Simulation summary

## InZnScC2 in P-4m2, no. 115
optB88-vdW results
volume: 15.7 Å³ per atom

## HfO2 (hafnium oxide) in Pa-3, no. 205
rVV10 results
volume: 11.7 Å³ per atom
observed: HfO2 (P21/c): volume = 11.53 Å³/atom (diffraction)

## HfGeSi2O8 in Pm
GGA-PBEsol results
volume: 9.4 Å³ per atom

## GdBS3 in Pna21
PBE+U results
volume: 19.8 Å³ per atom

## Ga2InLuO6 in R3, no. 146
revPBE results
volume: 12.2 Å³ per atom

## ramsdellite MnO2 in Pnma
GGA-PBEsol results
volume: 9.8 Å³ per atom
observed: volume = 9.96 Å³/atom (diffraction)

## W (tungsten) in Im-3m, no. 229
GGA-PBE results
volume: 16.1 Å³ per atom
observed: volume = 15.85 Å³/atom (diffraction)

## MoW3S3Se5 in P3m1, no. 156, ε_[11-20] = -3%, uniaxial
GFN1-xTB (tight binding) results
volume: 17.9 Å³ per atom

## Mg3P in Pm-3m, no. 221
r²SCAN results
volume: 18.6 Å³ per atom

## HfZr2O6 in Immm
r²SCAN results
volume: 10.9 Å³ per atom

## Cs4As3Cl3 in Cm, no. 8
PBE+D3 results
volume: 43.8 Å³ per atom

## SbOF (antimony(III) oxyfluoride) in P21/c, no. 14
PBE+D3(BJ) results
volume: 15.6 Å³ per atom
observed: SbOF (Pnma): volume = 16.62 Å³/atom (diffraction)

## ZrSi5C6 in P3m1
GFN1-xTB (tight binding) results
volume: 12.2 Å³ per atom

## Zr3TiO8 in Pm-3m
SevenNet-l3i5 (machine-learned potential) results
volume: 10.9 Å³ per atom

## CrRuCN in P63mc, no. 186, external pressure of 5 GPa
r²SCAN results
volume: 9.0 Å³ per atom

## Ni2LaPbS6 in Fm-3m, no. 225
PET-OMat-S (machine-learned potential) results
volume: 19.0 Å³ per atom

## GaIn3Te2Se2 in P3m1, no. 156, -1.2% (0001) biaxial strain
PBE+D3(BJ) results
volume: 30.5 Å³ per atom

## Ni3Sn-type InTi3
r²SCAN results
volume: 18.0 Å³ per atom

## Ba2SrTi3O9 in P4mm
GGA-PBE results
volume: 13.0 Å³ per atom

## NaCl-type tin selenide
GGA-PBEsol results
volume: 26.3 Å³ per atom
observed: volume = 27.27 Å³/atom (diffraction)

## TaAgP2 in R-3m, no. 166, external pressure of 10 GPa
GGA-PBEsol results
volume: 15.3 Å³ per atom

## In4P3As in R3m, no. 160, -2% (0001) biaxial strain
PET-OMAD-S (machine-learned potential) results
volume: 25.4 Å³ per atom

## Hf2Zr5N7 in C2/m, -1.2% biaxial strain in the (010) plane
GGA-PBE results
volume: 11.9 Å³ per atom

## Ga2In2P3As in R3m, no. 160
GGA-PBEsol results
volume: 23.4 Å³ per atom